Task: estimate the DFT (PBEsol) result for ordered In0.75Ga0.25Te0.5Se0.5 in C2 ((010)-plane biaxial strain: +2.25%, cell clamped out of plane).
Answer: theoretical band gap 0.0 eV

Q: What does r2SCAN meta-GGA give for nickel thioindate in Fd-3m (-2.25% [111] uniaxial strain)?
A: The net magnetic moment is 0.3 μB/atom.

Q: What does PET-OMat-S (machine-learned potential) give for Nb2Ni3Ag in R-3m?
A: The lowest optical phonon at the zone centre (negative if imaginary) is 30.55 cm⁻¹.

Task: estimate the DFT (PBE) result for YVO3 in Pm-3m (remark: doubtful).
Answer: largest spin moment on one atom 0.383 μB
As measured, YVO3 (low-temperature perovskite phase (below 75 K), Pnma) has an ordered moment of 1.72 μB (single crystal, for V, neutron diffraction magnetic refinement).

Q: What does rev-vdW-DF2 give for an isolated sheet of gallium monosulfide (-3% in-plane biaxial strain)?
A: The energy relative to the unstrained cell is 17.68 meV/atom and the mean in-plane stress, positive in tension is -3.510 N/m.

Q: What does PET-OMat-S (machine-learned potential) give for Cr2Si in P-3m1?
A: The formation energy is -0.2 eV/atom.

Task: estimate the rVV10 result for elemental silver.
Answer: volume 18 Å³/atom
Measurements on it find a volume of 17.06 Å³/atom (diffraction).

Task: estimate the DFT (PBEsol) result for SnGe3 in R3m (-0.5% uniaxial strain along [11-20]).
Answer: density of states within about 0.2 eV of the Fermi level 0.065 states/eV per atom, energy relative to the unstrained cell 0.184 meV/atom and uniaxial stress, positive in tension -0.435 GPa

Q: What does DFT (PBEsol) give for ordered PbZr0.5Ti0.5O3 in Amm2 (-2% [100] uniaxial strain)?
A: The theoretical band gap is 2.2 eV.

Task: estimate the DFT (PBE) result for GeSi2N4 in Pm (biaxial ε∥ = -0.75%, (010) plane).
Answer: lattice constant a 7.727 Å, lattice constant b 2.994 Å, lattice constant c 7.756 Å, density 3.937 g/cm³, mean distance to the nearest neighbour 1.750 Å and shortest distance from Ge to its first shell of neighbours 1.816 Å

Q: What does PBE+U give for KTl2NiF6 in C2/m?
A: The largest spin moment on one atom is 2.330 μB.

Task: estimate the r²SCAN+rVV10 result for In3GaN3Sb in Pm.
Answer: density of states within about 0.2 eV of the Fermi level 0.189 states/eV per atom

Q: What does PET-OMAD-S (machine-learned potential) give for BaLaSi4 in P2/m (remark: without LO-TO splitting)?
A: The highest zone-center phonon frequency is 422 cm-1.

Q: What does RPBE+U give for ordered Hf0.5Zr0.5SiO4 in I-4m2?
A: The theoretical smallest direct gap is 4.903 eV.

Q: What does r2SCAN meta-GGA give for LaY4N5 in R-3m?
A: The formation energy is -1.9 eV/atom.

Q: What does PBEsol+U give for tetragonal barium titanium oxide (biaxial ε∥ = -0.5%, (001) plane)?
A: The volume is 13 Å³/atom.
When unstrained BaTiO3 (P4mm) is measured, the volume is 12.85 Å³/atom (diffraction).